DFT results

r²SCAN+rVV10 predicts that C10H11NO4 in P-1 has a volume per atom of 8.8 Å³ per atom.
r2SCAN predicts that Sr2Pt4Ge3Sb in #115 has a volume per atom of 20.6 Å³ per atom.
r²SCAN+U gives SrCo2SbF8 in P-1 a volume per atom of 13.8 Å³ per atom.
In experiments on Na2ZrMo3O12 (C2/c), the volume is 12.60 Å³/atom (diffraction). r2SCAN predicts that Na2ZrMo3O12 in #15 has a volume per atom of 12.5 Å³ per atom.
r²SCAN+U predicts that Li4NiTaO6 in C2 has a volume per atom of 8.9 Å³ per atom.
r2SCAN predicts that Fe3Co in #10 has a volume per atom of 11.5 Å³ per atom.
r2SCAN predicts that MgZrRhPt in #216 has a volume per atom of 16.7 Å³ per atom.
r²SCAN+rVV10 gives CaInSn2Te4 in #10 a volume per atom of 31.6 Å³ per atom.
r2SCAN predicts that Pd5Si3 in #15 has a volume per atom of 14.4 Å³ per atom.
Experiment gives Mg54Ag17 (Immm) a volume of 20.89 Å³/atom (diffraction). r2SCAN predicts that epsilon′-Mg54Ag17 has a volume per atom of 20.4 Å³ per atom.
r2SCAN predicts that Nb3W2B6 in #65 has a volume per atom of 10.4 Å³ per atom.
r2SCAN gives Zr2N2Se in P-3m1 a volume per atom of 15.3 Å³ per atom.
r²SCAN+rVV10 predicts that Na4NpSb3Te8 in R-3m has a volume per atom of 31.5 Å³ per atom.
r2SCAN predicts that Sc2TaCo3 in Cmmm has a volume per atom of 15.1 Å³ per atom.
r2SCAN predicts that Li6Ac2O5(O2) in #2 has a volume per atom of 11.8 Å³ per atom.
r2SCAN gives Nb2Rh2In in #127 a volume per atom of 17.1 Å³ per atom.
r2SCAN gives Y2Cu2Sn in #127 a volume per atom of 21.0 Å³ per atom.
r2SCAN gives La11Mg9Ag4 in #65 a volume per atom of 29.7 Å³ per atom.
r²SCAN+U gives Co2Mn3Cr(PO4)6 in P1 a volume per atom of 11.6 Å³ per atom.
r2SCAN predicts that Na3Y3MnS8 in #166 has a volume per atom of 23.1 Å³ per atom.
r²SCAN+rVV10 predicts that Cd(SH)I in #31 has a volume per atom of 23.5 Å³ per atom.
r2SCAN predicts that Zr2FeSi2 in #12 has a volume per atom of 16.3 Å³ per atom.
r²SCAN+U+rVV10 gives RbCaMnBr5 in #15 a volume per atom of 34.9 Å³ per atom.
r2SCAN predicts that SrZnOS in Pnma has a volume per atom of 19.5 Å³ per atom.